RPBE predicts that CaF2 [Fm-3m] (remark: without LO-TO splitting) has a top zone-centre optical mode of 288 cm-1. Experiment gives CaF2 (Fm-3m) a highest zone-centre phonon of 323 cm⁻¹ (fluorite, single crystal, 300 K, Raman spectroscopy).
MS2 predicts that spinel CdCr2O4 [Fd-3m] has a ΔHf of -2.0 eV/atom.
PBE0 predicts that CeRu2Si2 [I4/mmm] has a spin moment at the Ce site of 0.97 μ_B.
vdW-DF-cx gives marcasite-type As2Os a volume per atom of 17 Å³ per atom. When it is measured, the volume is 16.66 Å³/atom (298 K, diffraction).
DFT (r2SCAN) predicts that beta-AgI [P63mc] has a ΔHf of -0.3 eV/atom. In experiments on AgI (P63mc), the formation enthalpy is -14.9 kcal/mol, or -0.323 eV/atom (hexagonal).
r²SCAN0 gives HgTe [F-43m] a theoretical smallest valence-to-conduction band separation at the same k-point of 0.64 eV. In experiments on it, the band gap is 0.0 eV (300 K).
rev-vdW-DF2 predicts that berthierite (FeS4Sb2) has a theoretical smallest valence-to-conduction band separation at the same k-point of 0.54 eV.
optB88-vdW gives Al [Fm-3m] a lattice parameter a of 4.054 Å. Experimentally, it has a = 4.05 Å.
DFT (r2SCAN) gives Rb2ZrF6 [P-3m1] a lattice parameter a of 6.127 Å and a unit-cell edge length c of 4.768 Å. Experiment gives Rb2ZrF6 (P-3m1) a = 6.16, c = 4.82 Å (X-ray diffraction).
PBE0 gives Ag2MoO4 [Fd-3m] (based on the r2SCAN crystal structure) a theoretical bandgap energy of 4.3 eV. As measured, it has an optical gap of 3.38 eV (the highest of five samples, the lowest being 3.30 eV, at an unstated temperature, by diffuse reflectance, on a powder).
PBE0 predicts that Ba2BiInS5 [Cmc21] has a theoretical bandgap energy of 3.0 eV. Measurements on it find a band gap of 1.55 eV (UV-vis-NIR optical absorption).
optB86b-vdW gives C15 ZrFe2 [Fd-3m] a volume per atom of 14 Å³ per atom. In the lab, it shows a volume of 14.83 Å³/atom (diffraction).
PBE+D3 gives cubic SrF2 [Fm-3m] (remark: without LO-TO splitting) a top zone-centre optical mode of 280 cm-1. As measured, it has a highest zone-centre phonon of 383 cm⁻¹ (fluorite, 300 K).
r²SCAN+D4 gives double perovskite Cl6Cs2FeNa [Fm-3m] a ΔHf of -1.9 eV/atom.
DFT (PBEsol) predicts that B4Mg [Pnma] has a lattice parameter a of 5.436 Å, a b-axis lattice constant of 4.380 Å and a unit-cell edge length c of 7.418 Å. In the lab, B4Mg (Pnma) shows a = 5.464, b = 4.428, c = 7.472 Å (diffraction, on the paper's own axes).
revTPSS predicts that B1 CaSe has a second-order elastic constant C33 of 114 GPa, a second-order elastic constant C44 of 27.5 GPa and a second-order elastic constant C66 of 27.5 GPa.